rhombohedral dibismuth tritelluride [R-3m, rhombohedral]
functional: PBE+D3(BJ)
remark: without LO-TO splitting
highest zone-center phonon frequency: 141 cm⁻¹
measured: highest zone-centre phonon = 134 cm⁻¹ (tetradymite, Raman spectroscopy)

SrAsFeCrO6 [R3]
functional: PET-OMat-S (machine-learned potential)
remark: without LO-TO splitting
highest zone-center phonon frequency: 709 cm⁻¹

aluminium nitride
functional: PBEsol
remark: without LO-TO splitting
highest zone-center phonon frequency: 718 cm⁻¹
measured: AlN (F-43m): highest zone-centre phonon = 646 cm⁻¹ (film, infrared spectroscopic ellipsometry)

orthorhombic Fe3Ni5 [Pmm2, orthorhombic]
functional: MEAM (force field)
remark: without LO-TO splitting
highest zone-center phonon frequency: 299 cm⁻¹

BaAlSi [P-6m2], -1% biaxial strain in the (0001) plane
functional: r2SCAN
remark: without LO-TO splitting
highest zone-center phonon frequency: 435 cm⁻¹

InTe [Fm-3m], +1% biaxial strain in the (001) plane, other dimensions held
functional: LDA
remark: without LO-TO splitting
highest zone-center phonon frequency: 96 cm⁻¹

trigonal CdHgTe2 [P3m1, trigonal]
functional: r2SCAN
remark: without LO-TO splitting
highest zone-center phonon frequency: 139 cm⁻¹

rhombohedral ZnCdGaAl3O8 [R3m, rhombohedral], -0.75% isotropic strain within the (0001) plane
functional: r2SCAN
remark: without LO-TO splitting
highest zone-center phonon frequency: 828 cm⁻¹

orthorhombic SnPb3S4 [Cmmm, orthorhombic]
functional: LDA
remark: without LO-TO splitting
highest zone-center phonon frequency: 248 cm⁻¹

SiC3 [P-4m2]
functional: PBEsol
remark: without LO-TO splitting
highest zone-center phonon frequency: 1055 cm⁻¹

AlB2-type TaB2 [P6/mmm]
functional: r2SCAN
remark: without LO-TO splitting
highest zone-center phonon frequency: 810 cm⁻¹

orthorhombic BaSrGa4 [Pmmm, orthorhombic]
functional: MACE-MPA-0 (machine-learned potential)
remark: without LO-TO splitting
highest zone-center phonon frequency: 186 cm⁻¹